GaAlO3 (Pna21) by r2SCAN+rVV10 => energy of the next band above the CBM at the same k-point, relative to the CBM 2.38 eV, minimum splitting between the top two valence bands near the VBM 0.00 eV, smallest principal effective mass of holes 7.61 m₀, maximum eigenvalue of the hole effective-mass tensor 23.97 m₀, magnitude of the exchange splitting of the valence band edge 0.00 eV, energy separation between the highest and second-highest valence bands at the VBM k-point 0.02 eV
W2GeSi3 (P4/nmm) by r2SCAN meta-GGA => magnetization M 0.0 Bohr magnetons per atom
Yb4Ir7As6 (Im-3m) by r2SCAN meta-GGA => ρ 14.28 g cm⁻³, E_compound − E_competing phases -9 meV atom⁻¹, atomization energy per atom 5.25 eV/atom, density of states at the Fermi level 1.25 per eV per atom
ZnRuN2 (I-42d) by r2SCAN meta-GGA => ρ 6.81 g cm⁻³, E_compound − E_competing phases 261 meV atom⁻¹, atomization energy per atom 4.14 eV/atom, density of states at the Fermi level 0.25 per eV per atom
Y4Sb3O (I-42d) by r2SCAN meta-GGA => B_0 70 GPa
Na3NbSe4 (Fdd2), (5 1 1)-oriented surface by r2SCAN+rVV10 (remark: perhaps lowered by a distortion) => surface energy γ 0.4 J/m²
NiPt2 (P-3m1) by r2SCAN meta-GGA => B_0 234 GPa
rock-salt silver chloride by r2SCAN+rVV10 => calculated electronic band gap 1.4 eV [experimental value: band gap = 3.25 eV]
ScV2O4 (R3m) by r2SCAN meta-GGA => ρ 4.44 g cm⁻³, atomization energy per atom 6.47 eV/atom
MgPt2O4(OH)2 (P6_3/m) by r2SCAN meta-GGA => G 25 GPa, Young modulus 63 GPa
K3NbTeS3 (Pnma) by r2SCAN+rVV10 => calculated electronic band gap 2.3 eV
W5Si3 (P4/nmm) by r2SCAN meta-GGA => G 184 GPa, Young modulus 451 GPa
BiAsO3 (P21/c) by optB86b-vdW => magnetization M 0.0 Bohr magnetons per atom
Cs2SrI4 (Pbam), (1 0 1)-oriented surface by r2SCAN meta-GGA => surface energy γ 0.2 J/m²
Y4AgGe2Si3 (R-3m), neutral Y vacancy by r2SCAN meta-GGA => net magnetic moment of the vacancy supercell relative to the pristine supercell 0.00 μB
Cs6Ag3Ta2SbTe12 (C2/c) by r2SCAN+rVV10 => magnetization M 0.0 Bohr magnetons per atom
Li3Sr2Bi (R-3m), (20-25)-oriented surface by r2SCAN+rVV10 (remark: perhaps lowered by a distortion) => surface energy γ 0.5 J/m²
TlS2 (I4/mcm) by r2SCAN+rVV10 => ρ 6.30 g cm⁻³, E_compound − E_competing phases 25 meV atom⁻¹, atomization energy per atom 3.04 eV/atom, density of states at the Fermi level 0.64 per eV per atom
Cs2ThRu4Si2P2 (I4/mmm) by r2SCAN+rVV10 => calculated electronic band gap 0.0 eV
massicot (lead(II) oxide) by r2SCAN+rVV10 => ρ 9.64 g cm⁻³, E_compound − E_competing phases -193 meV atom⁻¹, atomization energy per atom 4.24 eV/atom [experimental value: density = 9.6 g/cm³ (β, orthorhombic (massicot)), cohesive energy = 3.4134 eV per atom (yellow, 0 K)]
LaO(NO3) (lanthanum oxynitrate) (P-62c), (10-10)-oriented surface by r2SCAN meta-GGA => ionization potential (semilocal DFT) 5.08 eV, electron affinity (semilocal DFT) 2.97 eV
Mg10Hg2B18O39 (Cm) by r2SCAN meta-GGA => B_0 178 GPa
NbMoSe (P4/nmm) by r2SCAN+rVV10 => magnetization M 0.0 Bohr magnetons per atom
Al4Sb2Te3 (Imm2) by r2SCAN+rVV10 => magnetization M 0.0 Bohr magnetons per atom
Na3CaCuMo3O12 (Ia-3) by r2SCAN meta-GGA => ρ 3.94 g cm⁻³, E_compound − E_competing phases 65 meV atom⁻¹, atomization energy per atom 5.19 eV/atom
Hf4Ti11WO32 (P1), no spin by HSE06 hybrid DFT => E_form -3.2 eV/atom
GdAg7TiV7O8F32 (P1) by r2SCAN meta-GGA => ρ 4.71 g cm⁻³, E_compound − E_competing phases 27 meV atom⁻¹, atomization energy per atom 4.66 eV/atom
Cd4Ti8N7 (P-3m1), face: (0 1 5) by GGA-PBEsol => weighted surface energy of the Wulff shape 0.91 J/m², Wulff area ratio A_{hkl}/A_total for the dominant form 54 %, flatness of the equilibrium crystal habit 2.58, elongation of the equilibrium morphology 1, equilibrium morphology sphericity 0.74, formation energy of a 5 nm nanoparticle -1.347 eV/atom
GaGeSb (P-3m1) by r2SCAN+rVV10 => E_form -0.1 eV/atom
CsTh2I5 (P1) by r2SCAN+rVV10 => ρ 6.28 g cm⁻³, E_compound − E_competing phases 55 meV atom⁻¹, atomization energy per atom 3.92 eV/atom, density of states at the Fermi level 0.11 per eV per atom
KTlIn6Ga4O16 (P2/m) by r2SCAN meta-GGA => G 65 GPa, Young modulus 172 GPa
W2ReC3 (P-62m) by r2SCAN meta-GGA => magnetization M 0.0 Bohr magnetons per atom